Formula & Symmetry & Case & Functional & Remark & Result & experimental value \\
\hline
ordered Ru$_{3}$Al$_{2}$Si$_{0.5}$Ge$_{0.5}$ & No. 12 & - & r2SCAN meta-GGA & - & unit cell dimension a 8.409 angstrom; unit cell dimension b 5.940 angstrom; c-axis lattice parameter 6.634 angstrom; volumetric mass density 8.615 g/cm3; average nearest-neighbor distance 2.540 angstrom; interaxial angle β in the conventional cell 108.5 degrees & - \\
N$_{2}$WZn & No. 186 & - & r2SCAN meta-GGA & - & unit cell dimension a 2.923 angstrom; c-axis lattice parameter 11.48 angstrom; volumetric mass density 10.84 g/cm3; average nearest-neighbor distance 1.994 angstrom; shortest W–X distance (X in the first shell) 2.082 angstrom; maximum distance from W to its first-shell neighbors 2.157 angstrom & - \\
Ag$_{5}$F$_{2}$O$_{4}$P & No. 38 & - & HSE06 hybrid DFT & - & unit cell dimension a 6.810 angstrom; unit cell dimension b 9.184 angstrom; c-axis lattice parameter 5.582 angstrom; volumetric mass density 6.395 g/cm3; average nearest-neighbor distance 1.994 angstrom; shortest F–X distance (X in the first shell) 2.324 angstrom & - \\
CuMo$_{2}$O$_{8}$Zn & No. 2 & - & r2SCAN meta-GGA & - & unit cell dimension a 4.741 angstrom; unit cell dimension b 5.994 angstrom; c-axis lattice parameter 6.117 angstrom; volumetric mass density 5.396 g/cm3; average nearest-neighbor distance 1.831 angstrom; shortest O–X distance (X in the first shell) 1.750 angstrom & - \\
F$_{3}$KMn & No. 140 & - & DFT (PBEsol) & not the ground state & unit cell dimension a 5.867 angstrom; c-axis lattice parameter 8.417 angstrom; volumetric mass density 3.463 g/cm3; average nearest-neighbor distance 2.228 angstrom; shortest F–X distance (X in the first shell) 2.098 angstrom; maximum distance from F to its first-shell neighbors 2.104 angstrom & a = 5.885, c = 8.376 Å (tetragonal, below Tc1, 95 K); F3KMn (perovskite, Pm-3m): density 3.38 g/cm³ (X-ray density) \\
Hf$_{4}$PdPt & No. 123 & +1.5% biaxial strain parallel to (001) & r2SCAN meta-GGA & - & unit cell dimension a 3.332 angstrom; c-axis lattice parameter 10.45 angstrom; volumetric mass density 14.53 g/cm3; average nearest-neighbor distance 2.876 angstrom; shortest Hf–X distance (X in the first shell) 2.867 angstrom; maximum distance from Hf to its first-shell neighbors 3.593 angstrom & - \\
BPd$_{2}$ & No. 58 & uniaxial strain ∥ [010]: -1.6% & r2SCAN meta-GGA & - & unit cell dimension a 4.775 angstrom; unit cell dimension b 5.051 angstrom; c-axis lattice parameter 3.164 angstrom; volumetric mass density 9.734 g/cm3; average nearest-neighbor distance 2.114 angstrom; shortest B–X distance (X in the first shell) 2.114 angstrom & BPd2 (Pnnm): a = 4.692, b = 5.127, c = 3.11 Å (diffraction, on the paper's own axes); unstrained BPd2 (orthorhombic, Pnnm): density 9.93 g/cm³ (theoretical density from lattice) \\
C$_{2}$La$_{2}$Mg & No. 139 & - & DFT (PBEsol) & - & unit cell dimension a 3.884 angstrom; c-axis lattice parameter 13.64 angstrom; volumetric mass density 5.264 g/cm3; average nearest-neighbor distance 2.298 angstrom & - \\
Lu3Ru2Al & P4/mmm & -2.4% biaxial strain in the (001) plane & r2SCAN meta-GGA & - & unit cell dimension a 3.301 angstrom; c-axis lattice parameter 10.51 angstrom; volumetric mass density 10.93 g/cm3; average nearest-neighbor distance 2.868 angstrom; shortest Ru–X distance (X in the first shell) 2.813 angstrom; maximum distance from Ru to its first-shell neighbors 2.890 angstrom & - \\
CoV$_{11}$ & No. 71 & uniaxial strain ∥ [001]: +2.4% & r2SCAN meta-GGA & - & unit cell dimension a 4.168 angstrom; unit cell dimension b 5.904 angstrom; c-axis lattice parameter 12.60 angstrom; volumetric mass density 6.632 g/cm3; average nearest-neighbor distance 2.550 angstrom; shortest V–X distance (X in the first shell) 2.547 angstrom & - \\
Au$_{2}$HgSeSiTe$_{3}$ & No. 1 & - & DFT (PBEsol) & - & unit cell dimension a 7.029 angstrom; unit cell dimension b 7.164 angstrom; c-axis lattice parameter 9.290 angstrom; volumetric mass density 7.848 g/cm3; average nearest-neighbor distance 2.540 angstrom & - \\
Fe$_{5}$Ni$_{2}$PdPt$_{2}$ & No. 123 & - & DFT (PBEsol) & - & unit cell dimension a 2.622 angstrom; c-axis lattice parameter 18.00 angstrom; volumetric mass density 11.98 g/cm3; average nearest-neighbor distance 2.539 angstrom & - \\
Li3Ag2Cu & Amm2 & - & r2SCAN meta-GGA & - & unit cell dimension a 4.455 angstrom; unit cell dimension b 2.822 angstrom; c-axis lattice parameter 14.50 angstrom; volumetric mass density 5.468 g/cm3; average nearest-neighbor distance 2.700 angstrom; shortest Ag–X distance (X in the first shell) 2.688 angstrom & - \\
Sc5MnPd4 & P4/mmm & spins ferromagnetic & DFT (PBEsol) & - & unit cell dimension a 3.213 angstrom; c-axis lattice parameter 16.46 angstrom; volumetric mass density 6.895 g/cm3; average nearest-neighbor distance 2.785 angstrom & - \\
BiLiO$_{6}$Sc$_{2}$ & No. 146 & R3 site ordering, fraction of unlike pairs = 75% & HSE06 hybrid DFT & - & unit cell dimension a 5.355 angstrom; c-axis lattice parameter 14.37 angstrom; volumetric mass density 5.608 g/cm3; average nearest-neighbor distance 2.060 angstrom & - \\
MgHg4S5 & P3m1 & P3m1 order with 20% unlike pairs & HSE06 hybrid DFT & - & unit cell dimension a 4.164 angstrom; c-axis lattice parameter 33.83 angstrom; volumetric mass density 6.454 g/cm3; average nearest-neighbor distance 2.532 angstrom & - \\